Simulation summary

| compound | space group | case | theory | remark | result | lab value |
|---|---|---|---|---|---|---|
| Sr<sub>3</sub>Zn<sub>3</sub>BiAs<sub>2</sub>H<sub>3</sub> | R3 | - | rev-vdW-DF2 | - | calculated smallest direct gap 0.900 eV | - |
| AlTe | Fm-3m | +0.75% uniaxial strain along [001] | HSE06 | - | calculated band gap 0.00 eV | - |
| indium phosphide | - | - | TPSS | - | volume 26.3 Å³/atom | volume 25.41 Å³/atom (diffraction) |
| Ti<sub>3</sub>V<sub>3</sub>C<sub>5</sub>N | P4/mmm | - | GGA-PBEsol | - | density of states within about 0.4 eV of the Fermi level 0.453 states/eV per atom | - |
| CdAlB<sub>4</sub> | Immm | on the lattice of MgAlB4 | GGA-PBEsol | - | density of states within about 0.2 eV of the Fermi level 0.131 states/eV per atom; Drude plasma energy (mean over directions) 7.520 eV; resistivity times mean free path, ρλ (mean over directions) 10.73 10⁻¹⁶ Ω m² | - |
| gallium monochloride | Cmcm | +1.6% uniaxial strain along [001] | PET-OMat-S+D3(BJ) (machine-learned potential) | doubtful: it relaxed to a cell whose proportions differ from the given one's by over 8% | volume 26.1 Å³/atom | - |
| Ti<sub>6</sub>CN<sub>5</sub> | R32 | - | r2SCAN+rVV10 | - | volume 9.9 Å³/atom | - |
| In2Al2P3As | R3m | +3% biaxial strain in the (0001) plane, other dimensions held | HSE06 | - | calculated smallest direct gap 1.407 eV; energy relative to the unstrained cell 22.63 meV/atom; mean in-plane stress, positive in tension 4.793 GPa | - |